DFT-LDA predicts that PbS2 in P21/c has a lowest zone-centre optic mode frequency (negative when imaginary) of 21.74 cm⁻¹.
rVV10 predicts that C₃H₃BrN₂O₃ in P2₁/m (at 2 GPa) has an atomic volume of 10.5 Å^3/atom.
PET-OMat-S (machine-learned potential) gives Cd₂Ga₂O₅ in R3m (+1.8% shear strain between [0001] and [11-20]) a ΔE vs. the undeformed cell of 0.383 meV/atom and a τ_shear of 0.492 GPa.
When GeIr (Pnma) is measured, the Debye temperature is 160 K (polycrystal, calorimetric, T^3 term of normal-state low-temperature heat capacity). GGA-PBEsol gives GeIr in Pnma a Debye temperature (elastic) of 283.6 K.
Experimentally, unstrained ZnSiAs2 (chalcopyrite, I-42d) has a band gap of 1.7 eV (298 K). r²SCAN gives chalcopyrite zinc silicon arsenide (-3.6% biaxial strain in the (110) plane) a calculated bandgap energy of 0.86 eV.
In the lab, TlInTe2 (I4/mcm) shows a Debye temperature of 148 K (TlSe type). DFT-LDA gives tetragonal thallium indium ditelluride an elastic stiffness c44 of 19.08 GPa, a ν_H of 0.266, a polycrystalline longitudinal sound velocity of 2.686 km s⁻¹, a transverse elastic wave velocity in the polycrystal of 1.516 km s⁻¹ and a Debye temperature (elastic) of 160.1 K.
TASK gives AgF₆PtTl in P312 (remark: doubtful) a reciprocal of the direction-averaged inverse hole effective mass of 7.754 m_0.
GGA-PBEsol gives AuCuNi₂Sn₄ in P-3m1 (remark: without LO-TO splitting) a top zone-centre optical mode of 240 cm⁻¹.